Simulation summary

| Compound | Symmetry | Case | lab value | Functional | Remark | Result |
|---|---|---|---|---|---|---|
| ZnPb2MgSe4 | P-42m | - | - | HSEsol | - | atomic volume 30.6 A^3/atom |
| HgCu2SiSe4 | I-42m | - | - | OFR2 | - | formation energy -0.31 eV/atom |
| Y4Rh4PbSi3 | I4mm | - | - | HSE | - | formation energy -1.05 eV/atom |
| CuLuO2 | P63/mmc | - | - | AM05 | - | atomic volume 14.4 A^3/atom |
| HfTiCAs | P-6m2 | - | - | rVV10 | - | atomic volume 15.0 A^3/atom |
| HfTi4C4 | I4/m | - | - | PET-OMat-S (machine-learned potential) | - | lowest optical phonon frequency at Γ (imaginary shown as negative) 148.7 1/cm |
| MoTi2Ge2 | C2/m | - | - | PET-MAD-S 1.6 (machine-learned potential) | - | atomic volume 15.9 A^3/atom |
| Se5S3 | P1 | P = 6 GPa | - | r2SCAN+D3(BJ) | without LO-TO splitting | highest phonon wavenumber at q = 0 (without LO–TO splitting) 422 1/cm |
| Ni2Zr2Ca | I4/mmm | in the CaZr2Ir2 lattice | - | r²SCAN | without LO-TO splitting | highest phonon wavenumber at q = 0 (without LO–TO splitting) 201 1/cm |
| CdY4La | P4/mmm | - | - | r²SCAN | - | ρλ figure of merit for c-axis transport 28.00 10⁻¹⁶ Ω m² |
| Al3Ni4W2Ge3 | I4/mmm | - | - | GGA-PBEsol | without LO-TO splitting | highest phonon wavenumber at q = 0 (without LO–TO splitting) 320 1/cm |
| Pd3InSnBi | R3 | on the lattice of Au3InSnBi | - | HSE | - | computed band gap Eg 0.00 eV |
| Al2GaN3 | Imm2 | +1.5% uniaxial deformation along [001], cell otherwise fixed | Al2GaN3 (alloy, P63mc): band gap 4.87 eV (film, optical transmittance and reflectance) | DD-r2SCANH | - | computed band gap Eg 5.14 eV |
| In2O3 | P63/mmc | - | - | HSE | - | lowest optical phonon frequency at Γ (imaginary shown as negative) 69.12 1/cm |
| Ag2SiTe3 | Cmc21 | - | - | GGA-PBEsol | - | lowest optical phonon frequency at Γ (imaginary shown as negative) 23.36 1/cm; average lattice thermal conductivity at 300 K 1.019 W/mK; directionally averaged lattice thermal conductivity at 300 K without isotope scattering 1.026 W/mK |
| CuC2N2S2 | P-1 | - | ordered moment 0.3 μB (triclinic chain structure, for Cu, 1.4 K, powder neutron diffraction) | LDA+U | - | max. atomic spin moment ms 0.399 Bohr magnetons |
| Mo2SrBaO8 | Pm | ε_biax = -1.6% in the (100) plane | - | GGA-PBEsol | - | atomic volume 15.8 A^3/atom |
| Al4As3Sb | Pmm2 | +1% biaxial strain in the (001) plane | - | GFN1-xTB (tight binding) | - | energy difference ΔE with respect to the unstrained lattice 0.990 meV/atom; average in-plane stress (tensile positive) 0.684 GPa |
| ZnPtV4 | P4/mmm | - | - | PBEsol+DMFT | - | maximum long-time d-shell magnetic moment in the paramagnetic phase 0.417 Bohr magnetons; maximum equal-time d-shell moment 1.973 Bohr magnetons; m*/m_band 1.406 |
| AlScYN3 | P3m1 | uniaxial strain ε = -1.6% along [1-100] | - | r²SCAN | without LO-TO splitting | highest phonon wavenumber at q = 0 (without LO–TO splitting) 688 1/cm |
| InRh2Ru | Fm-3m | - | - | r²SCAN | - | formation energy -0.02 eV/atom |
| ZrGe2O6 | P-31m | - | - | GGA-PBEsol | - | atomic volume 10.5 A^3/atom |
| Co3CuAl2 | P4mm | -3% biaxial strain in the (001) plane | - | PBEsol+SOC | - | magnetic moment per atom 0.39 Bohr magnetons per atom |
| Sc2SbTe | R3m | - | - | GGA-PBEsol | - | density of states within about 0.2 eV of the Fermi energy 0.662 states/eV per atom; ⟨vF⟩ 3.005 10⁵ m/s; Hill-averaged shear modulus GH 37.56 GPa; Hill-averaged Young's modulus 95.44 GPa; elastic constant C11 106.9 GPa; elastic constant C12 40.93 GPa |